Calculated properties

Compound	Space group	Case	Functional	Remark	Result	measured
CuFe₂Cr	I4/mmm, #139	-	r2SCAN meta-GGA	doubtful; without LO-TO splitting	highest zone-center phonon frequency 284 cm-1	-
AuTi₄C₂As	P-6m2, #187	+1.5% strain applied along the [11-20] axis	r2SCAN meta-GGA	-	volume 13.7 Å³/atom	-
ordered Cd₀.₅Zn₀.₅Te	Pmn2₁, #31	-	r2SCAN meta-GGA	-	volume 31.7 Å³/atom	-
Ti2Ni4CdGa	P4/mmm	on the lattice of Ti2Ni4InGa	DFT-LDA	-	density of states within about 0.2 eV of the Fermi level 1.081 states/eV per atom	-
ordered Sr₀.₅Ca₀.₅Te₂	P4/nbm, #125	-0.8% strain applied along the [110] axis	HSEsol	-	computed smallest direct gap 1.563 eV	-
GaAl3BP5	R3m	-	r2SCAN meta-GGA	-	volume 18.7 Å³/atom	-
otavite (CdCO3)	R-3c	-	DFT (PBEsol)	-	density 4.983 g/cm³; mean distance to the nearest neighbour 1.495 Å; lattice constant a 4.960 Å; lattice constant c 16.18 Å; mean distance from the Cd site to its 6 nearest neighbours 2.296 Å	density 5.0265 g/cm³ (otavite, X-ray), a = 4.92, c = 16.298 Å (diffraction)
NbVI6	P-31m	-	MS0	doubtful: it includes the strain energy of another functional's geometry	formation energy -0.75 eV/atom	-